Within r2SCAN, LaNiAl [P-62m] is found to have a formation energy per atom of -0.49 eV atom⁻¹.

Within r2SCAN+U, beta-MnO2 [P42/mnm] is found to have a formation energy per atom of -1.84 eV atom⁻¹. Experimentally, it has a formation enthalpy of -520 kJ/mol (298 K, Kubaschewski thermochemical tables).

KAgPtCl6 [R3] was studied in r2SCAN+rVV10, where its formation energy per atom equals -1.04 eV atom⁻¹.

Within r2SCAN, Ac6O8(O2) [P-1] is found to have a formation energy per atom of -3.38 eV atom⁻¹.

Ba2Pb2Ti3O10 [Fmm2] was studied in r2SCAN+rVV10, where its formation energy per atom equals -2.94 eV atom⁻¹.

CrVO5 [Cm] was studied in r2SCAN, where its formation energy per atom equals -2.17 eV atom⁻¹.

BaIrGa [P4/nmm] was studied in r2SCAN, where its formation energy per atom equals -0.56 eV atom⁻¹.

Within r2SCAN, Bi2GeTe4 [R-3m] is found to have a formation energy per atom of -0.19 eV atom⁻¹. Experiment gives it a formation enthalpy of -114 kJ/mol.